1. PtNi5Si6 [Pmm2]: HSE12s+SOC volume 11.8 Å³/atom
2. Zr2TiPd2Si3 [Cmc21]: r²SCAN volume 16.2 Å³/atom
3. delta-TaN [Fm-3m, #225]: PET-OMat-S (machine-learned potential) volume 10.8 Å³/atom [measured: TaN (P6/mmm): volume = 11.28 Å³/atom (diffraction)]
4. C14H12O8S4 [P-1]: PET-OMAD-S+D3(BJ) (machine-learned potential) volume 10.6 Å³/atom [measured: volume = 11.43 Å³/atom (100 K, diffraction)]
5. PtAg [Pmmn, #59]: EAM (force field) volume 15.5 Å³/atom
6. KAg2PCl6 [R3, #146]: MACE-MPA-0 (machine-learned potential) volume 31.2 Å³/atom
7. ordered Mg0.25Hg0.75Se0.25S0.25Te0.5 [Cm, #8]: r²SCAN (remark: doubtful: two programs disagree under PBEsol) volume 30.6 Å³/atom
8. Ti2PdNiSi4 [Pm, #6]: r²SCAN volume 14.3 Å³/atom